Simulation summary

According to PBE, the neutral Ag_{Sn} defect in Ag2NiSn (space group P4/nmm) (32-atom cell, from the pure elements) (remark: doubtful: it includes the strain energy of another functional's geometry) has an E_form of 0.3 eV.

At the PET-OMAD-S (machine-learned potential) level, Pt6Ge2Si (space group P-6) shows a cell volume per atom of 15 A^3/atom.

According to PBE, the (11-20) surface plane of ordered Ga0.5Al0.5P0.75As0.25 (space group R3m) (9.8 Å film) has an EA of 4.4 eV.

According to WC, the (111) surface plane of K2PtCl6-type Rb2TiCl6 (5.9 Å film) has a surface energy of 0.1 J/m2.

According to PET-MAD-S 1.6 (machine-learned potential), In3Al3As5Sb (space group Cm) has a B0 of 59 GPa.

According to PBE0@PBE, a 2D sheet of 2H-WS2 (1 layer) has an EA of 3.2 eV. Experiment gives WS2 (R3m) an electron affinity of 3.62 eV (film, 1 layer, inverse photoemission with UPS).

At the PBEsol level, Mn2CoGaN (space group P4/mmm) shows a calculated energy gap of 0.0 eV.

According to HSE06@PBE, ordered InTe0.5Se0.25S0.25 (space group Pm) has a calculated Eg (direct) of 0.784 eV.

According to GFN1-xTB (tight binding), the Ta_{Nb} defect in NbMoS4 (space group Cm) (25% Ta) has a DOS within ~0.4 eV of EF of 0.541 states/eV per atom.

According to PBE, the (100) surface plane of ScNbB2 (space group Pmn2_1) (9.5 Å film) has a mean NN distance of 2.071 angstrom, a film thickness measured between the outermost atomic centers of 8.299 angstrom and a shortest nearest-neighbor distance of 1.727 angstrom.

According to SCAN, the (0001) surface plane of α-Zr (15.4 Å film) has an E_vac − EF of 4.3 eV. In the lab, Zr (P63/mmc) shows a work function of 4.21 eV (polycrystal, thermionic).

According to rVV10, a 2D sheet of BiSbSe2Te (space group R3m) (2 layers) has a cleavage energy of 0.4 J/m2.

At the HSE06 level, the (11-20) surface plane of BAlP2 (space group R3m) (5.3 Å film) shows a valence band maximum below the vacuum level of 4.8 eV.

According to PW91, the (11-20) surface plane of ordered Cd0.5Hg0.5Se (space group P3m1) (4.3 Å film) has an EA of 3.5 eV.

At the LDA level, a sheet of Hf2ZrTiS8 (space group C2/m) (2 layers) shows a directionally averaged hole effective mass (harmonic mean) of 0.205 mₑ.

According to PBE, the (110) surface plane of NbW6 (space group C2/m) (4.4 Å film) has a DOS within ~0.2 eV of EF of 1.063 states/eV per atom.

At the PBEsol level, the Ga_{Ge} defect in ordered Si0.5Ge0.5O2 (space group Cmmm) (under -2.25% of biaxial strain in the (001) plane ({001} on the underlying tetragonal axes), 12.5% Ga) shows a calculated max. energy gap near EF of 3.492 eV and a calculated HOMO-LUMO gap of 0.000 eV.

According to LDA, the (100) surface plane of TiGeSi (space group Fdd2) (4.9 Å film) has an E_vac − EF of 4.9 eV.

According to r2SCANh, CdBiGaS4 (space group C2) has a calculated energy gap of 2.1 eV.

According to PBE, the neutral B_{i} defect in BN (space group Cmc2_1) (under +1% of biaxial strain in the (11-20) plane, 32-atom cell) has a net spin magnetic moment per cell of 1 μ_B and a maximum site-projected spin moment of 0.923 μ_B.

According to PBEsol, the (010) surface plane of Al3As2Sb (space group Imm2) (18.6 Å film) has a mean NN distance of 2.486 angstrom, a film thickness measured between the outermost atomic centers of 17.00 angstrom and a shortest nearest-neighbor distance of 2.451 angstrom.

At the LDA level, Ga3AlAs4 (space group Cm) shows an E_form of -0.3 eV per atom.

According to r2SCAN, a sheet of NiO8ICl (space group R3) (1 layer) (remark: doubtful) has a valence band maximum below the vacuum level of 8.7 eV.

According to LDA, the (10-10) surface plane of TiNb2CN2 (space group P-3m1) (10.7 Å film) (remark: doubtful: it includes the strain energy of another functional's geometry) has a surface energy of 2.9 J/m2.

At the PBE level, the (001) surface plane of Al2SiO5 (space group Cmcm) (4.5 Å film) shows a valence band maximum below the vacuum level of 5.1 eV.

According to r2SCAN+SOC, Hg substituting for Ga in a sheet of GaSe (under -1% of biaxial strain in its plane, 25% Hg) has a calculated max. energy gap near EF of 1.891 eV and a calculated HOMO-LUMO gap of 0.000 eV.

According to LDA, PtSTe (space group P-3m1) has a DOS within ~0.4 eV of EF of 0.417 states/eV per atom.

At the SevenNet-0 (machine-learned potential) level, LiPd2AsO4 (space group P4/nmm) shows an E_form of -1.0 eV per atom.

According to PET-OMat-S (machine-learned potential), TiWTa4Al18 (space group Cmmm) has an E_form of -0.3 eV per atom.

According to RPBE, the neutral Vac_{Li} defect (site 1 of 2) in Li3PS2Se2 (space group C2) (32-atom cell, from the pure elements) (remark: doubtful: it includes the strain energy of another functional's geometry) has an E_form of 2.8 eV.

At the PET-OMat-S (machine-learned potential) level, Cd substituting for Li in LiAg3O2 (space group Ibam) (1 in 4) shows a substitution energy of 2.2 eV.

According to LDA, the Au_{Cu} defect in L11 NiCu (25% Au) has a DOS within ~0.4 eV of EF of 1.250 states/eV per atom and a maximum site-projected spin moment of 0.128 μ_B.